DFT results

[the learned potential PET-OMATPES, at its own relaxed structure and not DFT's] SnNiCs2Cl6 (Fm-3m): V0 (MLIP-relaxed structure) = 28.42 Å³ per atom, MLIP formation energy (MLIP-relaxed structures) = -1.597 eV per atom, ΔE_MLIP vs. competing phases (all phases MLIP-relaxed) = 36 meV atom⁻¹
[PBE] Fe4MnTiSi2 (I41/amd): mean atomic volume = 11.2 Å³ per atom
[PBE] hafnium zirconate (I41/a): magnetic moment = 0.00 Bohr magnetons per atom
[r2SCAN+rVV10] PaCs2F7 (Pmmn): mean atomic volume = 21.8 Å³ per atom [lab value: PaCs2F7 (C2/c): volume 18.07 Å³/atom (100 K, diffraction)]
[r2SCAN] SnYK (P4/nmm): theoretical Eg^dir = 0.87 eV
[rev-vdW-DF2] tetradymite-type Sb2Te2Se (R-3m): theoretical band gap Eg = 0.00 eV [lab value: band gap 0.34 eV (296 K, optical transmission)]
[HSE06] Pt2CsSe3 (R-3m): theoretical band gap Eg = 1.76 eV
[r2SCAN] CaBe2Ge2-type Pd2SrSb2: formation energy = -0.83 eV per atom
[r2SCAN+rVV10] Ba2BiI (R-3m): mean atomic volume = 46.1 Å³ per atom
[r2SCAN] In5Pd4Ni (P4/mmm): ρ_calc = 10.36 g/cc, signed distance to the hull of all other phases (positive above) = 35 meV atom⁻¹, E_coh = 3.78 eV per atom, density of states at the Fermi level = 0.33 per eV per atom
[r2SCAN] LaCuZn3 (Cmcm): mean atomic volume = 18.7 Å³ per atom
[PBE] Sn4TlRb3 (Ama2): theoretical Eg^dir = 0.97 eV
[r2SCAN] InLiSi2O6 clinopyroxene: mean atomic volume = 11.3 Å³ per atom [lab value: volume 11.19 Å³/atom (diffraction)]
[HSE06] BaCS3 (Pnma): theoretical Eg^dir = 1.97 eV
[r2SCAN] B2As (C2/m): formation energy = -0.15 eV per atom
[r2SCAN+rVV10] BeHCl (P21/c): magnetic moment = 0.00 Bohr magnetons per atom